formula; space group; experimental value; functional; E_f [eV per atom]
HgSO4; Pmn21; formation enthalpy -704.17 kJ/mol, or -1.2164 eV/atom (298 K); BEEF-vdW, with its ensemble's spread; -0.94
Co2B; I4/mcm; -; revPBE; -0.23
Na2SiO3; Cmc21; formation enthalpy -1528 kJ/mol (298.16 K, crystalline); PET-OMat (a learned potential that was trained on PBE), at its own relaxed structure and not DFT's; -2.35
CsCdInTe3; C2/c; -; r²SCAN+D4; -0.80
GdFe3(BO3)4; R32; -; vdW-DF2; -2.38
Mn3Al2Si3O12; Ia-3d; formation enthalpy -5695 kJ/mol (polycrystal); vdW-DF3-opt2; -2.58
α-NbO2; -; formation enthalpy -796 kJ/mol (298 K, thermochemical tables); rVV10; -2.75
spinel ZnGa2O4; -; -; r²SCAN; -2.01
rocksalt HfN; -; formation enthalpy -369 kJ/mol, or -1.912 eV/atom (cubic, 298 K); r²SCAN+rVV10, corrected for spin-orbit coupling; -1.97
LiN3; C2/m; formation enthalpy 10.8 kJ/mol (298 K); rev-vdW-DF2; -0.21
CsBi4Te6; C2/m; -; r²SCAN+rVV10; -0.44
Heusler Ni2HfAl; Fm-3m; formation enthalpy -232.8 kJ/mol, or -0.6032 eV/atom (high-temperature direct synthesis calorimetry); HSEsol; -0.67
A15 Nb3Ir; -; -; vdW-DF-cx; -0.42
CsMnBr3; P63/mmc; -; r²SCAN+D4; -1.62
Pb2MnO4; P-421c; -; PBE+U; -1.54
cubic NaClO3; -; formation enthalpy -365.77 kJ/mol (298 K); vdW-DF3-opt2; -0.80